Simulation summary

Experimentally, TaKO3 (Pm-3m) has a smallest direct gap of 4.35 eV (single crystal, spectroscopic ellipsometry). Within MS2, TaKO3 [Cmmm, no. 65] is found to have a calculated minimum direct band gap of 3.017 eV.
Within rVV10, Pb2SrO2Cl2 [C2/m, no. 12] (remark: without LO-TO splitting) is found to have an ω_max(Γ) of 404 cm^-1.